r2SCAN+SOC predicts that Sr2Rh3Zn (R-3m, #166) (at the lattice parameters of La2Rh3Zn) has a density of states N(E) averaged over approximately E_F ± 0.2 eV of 0.619 states/eV per atom.

SCAN+rVV10 gives CeFeGe3 (I4mm, #107) (under 7.5 GPa pressure) a mean atomic volume of 16.5 A^3/atom.

optB86b-vdW+U+SOC gives TbCu2Al3 (P6/mmm, #191) a density of states N(E) averaged over approximately E_F ± 0.2 eV of 0.256 states/eV per atom, a largest atomic spin magnetic moment of 5.890 μB and a largest single-atom μ_orb (magnitude) of 1.294 μB.

r2SCAN+D3(BJ) predicts that S (P3221) has a mean atomic volume of 24.0 A^3/atom. Experimentally, S (Fddd) has a volume of 25.52 Å³/atom (diffraction).